First-principles data

TM gives NaIn2SbTe2 (space group I-4m2) a volume of 36.7 Å³ per atom.

vdW-DF3-opt2 gives Na2CsNbO4 (space group I-42m) a lowest optical phonon at the zone centre (negative if imaginary) of 91.85 cm⁻¹.

rev-vdW-DF2 predicts that hexagonal NaSnAs (space group P6₃mc) (remark: without LO-TO splitting) has a highest zone-center phonon of 216 cm⁻¹.

AM05 gives hexagonal ZrVAs₂ (space group P6₃mc) (remark: not the ground state) a density of states within about 0.2 eV of the Fermi level of 1.006 states/eV per atom, a spin polarisation near the Fermi level of 55.88 % and a largest spin moment on one atom of 1.453 μB.

MS1 gives monoclinic HfTaPt₁₀ (space group C2/m) (-3% equibiaxial strain in (001)) a density of states within about 0.4 eV of the Fermi level of 0.726 states/eV per atom.

r²SCAN gives tetragonal BeCu₂SiS₄ (space group I4̄2m) a volume of 16.6 Å³ per atom.

GGA-PBEsol gives Pb3MgS4 (space group R-3m) (remark: without LO-TO splitting) a highest zone-center phonon of 277 cm⁻¹.

AM05 gives orthorhombic Zr₂AuZn (space group Pmmm) a volume of 18.4 Å³ per atom.

HSE06 gives beta-cristobalite-type GeO₂ (space group I4̄2d) (+2.4% strain along the [001] axis, no transverse cell relaxation) a calculated band gap of 5.80 eV. As measured, unstrained GeO2 (amorphous) has an optical gap of 5.63 eV.

HSE06 gives tetragonal ordered BaHf₀.₅Zr₀.₅O₃ (space group P4/mmm) a calculated smallest direct gap of 4.917 eV.

r2SCAN+SOC predicts that tetragonal ZrNi₆Al (space group P4/mmm) (at p = 16 GPa) has a density of states within about 0.2 eV of the Fermi level of 0.649 states/eV per atom.

HISS predicts that tetragonal ZnPbBi₂ (space group I4̄2d) has a bulk modulus of 40 GPa.

OFR2 gives Ni4N (space group Pm-3m) (-2.4% biaxial strain in the (001) plane) a volume of 9.7 Å³ per atom.

GGA-PBEsol predicts that CsYIn2I2Br4 (space group P1) has a hole mass (harmonic mean over directions) of 0.634 m_e, a shear modulus (Hill average) of 4.23 GPa, a Young's modulus (Hill average) of 10.96 GPa, a highest zone-centre vibration of the computed cell of 196.1 cm⁻¹, a Poisson's ratio (Hill average) of 0.297 and a longitudinal speed of sound in a polycrystal of 1.812 km/s.

GGA-PBEsol gives cubic CaH₂ (space group Fm3̄m) a bulk modulus of 46 GPa.

GGA-PBEsol gives orthorhombic ordered Zr₀.₂₅Ti₀.₇₅C (space group Pmmm) an electron-phonon coupling constant λ of 0.220 and an electrons' mean free path at 300 K of 17.20 nm.

PET-OMAD-S (machine-learned potential) gives rhombohedral Ga₄BNP₄ (space group R3m) a lowest optical phonon at the zone centre (negative if imaginary) of 58.23 cm⁻¹.

HSE06+D3(BJ) gives monoclinic PS₂ (space group C2) a calculated smallest direct gap of 3.124 eV.

MACE-MPA-0 (machine-learned potential) gives tetragonal LaAuZn₂Ga (space group I4mm) a volume of 20.8 Å³ per atom.

PET-OMat-S (machine-learned potential) gives rhombohedral Pb₃MgSnTe₅ (space group R3m) a volume of 33.2 Å³ per atom.

HSE06 predicts that trigonal Na₂PdC₂ (space group P3̄m1) has a calculated smallest direct gap of 1.766 eV. Measurements on it find a smallest direct gap of 2.09 eV (powder, diffuse reflectance).

rVV10 predicts that TaNbSn (space group I4mm) has a formation energy of -0.03 eV per atom.

AM05 gives tetragonal Cu₂ZnTiS₄ (space group I4̄2m) (remark: doubtful) a hole mass (harmonic mean over directions) of 2.423 m_e.

HSE06 predicts that tetragonal ordered Mg₀.₅Zn₀.₅O (space group P4̄m2) (-1.5% equibiaxial strain in (001)) has a calculated smallest direct gap of 3.423 eV. As measured, Mg0.5Zn0.5O (alloy, P63mc) has a band gap of 4.5 eV (film).